## Mg₂Ag₃In (#65), neutral carbon interstitial defect, 36-atom cell, from the pure elements
HSE06 hybrid DFT results
remark: doubtful: it includes the strain energy of another functional's geometry
formation energy: 3.9 eV

## WMo₃Se₈ (#187), phosphorus atom occupying a selenium lattice site (site 3 of 4), 12.5% P
DFT-LDA results
remark: doubtful
net spin moment of the cell: 0.201 μB
largest spin moment on one atom: 0.091 μB

## Ti₂IrRh₉ (#123), neutral antisite rhodium on the iridium sublattice, 48-atom cell, from the pure elements
r2SCAN+SOC results
remark: doubtful: it includes the strain energy of another functional's geometry
formation energy: 0.1 eV

## BaZrSn₂O₇ (#5)
SG4 results
volume: 16 Å³/atom

## At (#64), two-dimensional (2D) nanosheet, 4 layers
r2SCAN+D3(BJ) results
electron affinity: 5.0 eV

## Ge5As (C2/m)
HSE06 hybrid DFT results
density of states within about 0.4 eV of the Fermi level: 0.393 states/eV per atom

## LaRhSi (P213), (001) surface, 9.5 Å film
DFT (PBEsol) results
density of states within about 0.2 eV of the Fermi level: 0.756 states/eV per atom

## CaInN, film, in (100) orientation,, about 11 Å thick (on the ordered crystal's own axes), with Hg for the outermost In
HISS results
theoretical band gap: 0.0 eV

## InGa₄PAs₄ (#44), (100)-oriented surface, 8.1 Å film
DFT (PBEsol) results
electron affinity: 4.1 eV

## Ti₄AlSiN₂ (#187), (112̄0)-oriented surface, 7.4 Å film
r2SCAN meta-GGA results
density of states within about 0.2 eV of the Fermi level: 0.587 states/eV per atom

## TiRh₄Al₃ (#123), neutral rhodium vacancy, 32-atom cell
HSE06 hybrid DFT results
density of states within about 0.4 eV of the Fermi level: 0.257 states/eV per atom

## In₅GaP₅Sb (#25), neutral indium vacancy (site 2 of 5), 24-atom cell
r2SCAN meta-GGA results
remark: doubtful
net spin moment of the cell: 0.379 μB
largest spin moment on one atom: 0.046 μB

## Pd2Cu2Sn (C2/m), (001) surface, 13.6 Å film
HSE06 hybrid DFT results
work function: 4.3 eV

## AuGaSe₂ (#33)
DFT (PBEsol) results
theoretical smallest direct gap: 1.064 eV

## HfZr₂Se₂Te₄ (#8), two-dimensional (2D) nanosheet, 2 layers
rVV10 results
work function: 5.0 eV

## tetragonal SiS2 (I-42d)
r2SCAN meta-GGA results
lattice constant a: 5.544 Å
lattice constant c: 8.695 Å
expt.: a = 5.42, c = 8.718 Å (diffraction)